compound	space group	system	experimental value	functional	remark	result
ordered W0.25Mo0.75S0.25Se1.75	-	sheet, -1% biaxial strain in its plane	-	r²SCAN	-	mean electron mass 0.51 m_e
Ba3Ti2SnO9	Cmmm	-	-	rigid-ion Morse (force field)	-	lowest optical phonon at the zone centre (negative if imaginary) 94.23 cm⁻¹
AlIn2GaAs4	P-42m	+1.6% uniaxial strain along [001]	-	r²SCAN	-	lowest optical phonon at the zone centre (negative if imaginary) 56.90 cm⁻¹
ScSb3Se4Te2	R3m	-	-	rev-vdW-DF2	-	calculated smallest direct gap 0.466 eV
BaPb2As2O8	P1	-2% biaxial strain in the (010) plane	-	PBE0@PBE	-	calculated band gap 5.5 eV
ordered CdSe0.25Te0.75	Pmm2	-4.5% biaxial strain in the (100) plane, other dimensions held	-	WC	-	mean electron mass 0.06 m_e
CaTi2GeO6	Fm-3m	at 3 GPa	-	CHGNet 0.3.0 (machine-learned potential)	without LO-TO splitting	top optical phonon 861 cm-1
ordered Ga0.5Al0.5P	Cm	+2.4% uniaxial strain along [010], other dimensions held	-	GGA-PBEsol	doubtful	mean electron mass 0.33 m_e
Fe5Co2Pd2Ni	Amm2	-1% uniaxial strain along [100]	-	GGA-PBEsol	-	net moment 1.8 μB/atom
ordered Zr0.5Ti0.5SeTe	-	sheet, +0.75% biaxial strain in its plane	-	PET-MAD-S 1.6 (machine-learned potential)	-	lowest optical phonon at the zone centre (negative if imaginary) 67.30 cm⁻¹
TaNbMn2Ru4	R-3m	-2% biaxial strain in the (0001) plane	-	GGA-PBE	-	strain normal to the (0001) plane 1.639 %
Ba2ZrPbO6	Fm-3m	-	-	GGA-PBE	-	energy of formation -2.5 eV/atom
ZrTiS2Se2	-	sheet, +2% uniaxial strain along a shortest lattice vector	-	GGA-PBE	-	energy relative to the unstrained cell 2.693 meV/atom; uniaxial stress, positive in tension 1.219 N/m
Hf2TiVO8	Cm	+3.6% biaxial strain in the (001) plane	-	GGA-PBE	-	net moment 0.1 μB/atom
Ga2AlP3	Imm2	+2.25% shear strain between [001] and [100]	-	GGA-PBE	without LO-TO splitting	top optical phonon 427 cm-1
KPb2PF2	P-6m2	at 2 GPa	-	GGA-PBEsol	-	lattice constant a 3.801 Å; lattice constant c 10.10 Å; density 6.869 g/cm³; mean distance to the nearest neighbour 2.750 Å
rutile (titanium(IV) oxide)	-	+0.5% biaxial strain in the (001) plane	-	GFN1-xTB (tight binding)	-	lowest optical phonon at the zone centre (negative if imaginary) -173.6 cm⁻¹
diarsenic trisulfide	-	sheet, +2% uniaxial strain in its plane, at right angles to a shortest lattice vector	-	PBE+D4	-	ionization energy 5.7 eV
KCdCO3F	P-6m2	-	volume = 14.44 Å³/atom (293 K, diffraction)	PET-OMat-S (machine-learned potential)	-	volume 15 Å³/atom
Li2CuO2	C2/c	-1.5% uniaxial strain along [100]	-	SevenNet-0 (machine-learned potential)	-	energy relative to the unstrained cell 0.632 meV/atom; uniaxial stress, positive in tension -1.261 GPa
Nb3Sn	Pm-3m	-	-	r²SCAN	doubtful	mean Fermi velocity 3.043 10⁵ m/s
ordered PbZr0.5Ti0.5O3	P4/mmm	-	-	GGA-PBEsol	doubtful	mean electron mass 0.78 m_e
MoSeTe	P63mc	-	-	PBE+D2	-	volume 23 Å³/atom
2H-carborundum	P6_3mc	-0.75% biaxial strain in the (0001) plane	-	non-SCC DFTB (tight binding)	-	lowest optical phonon at the zone centre (negative if imaginary) 275.9 cm⁻¹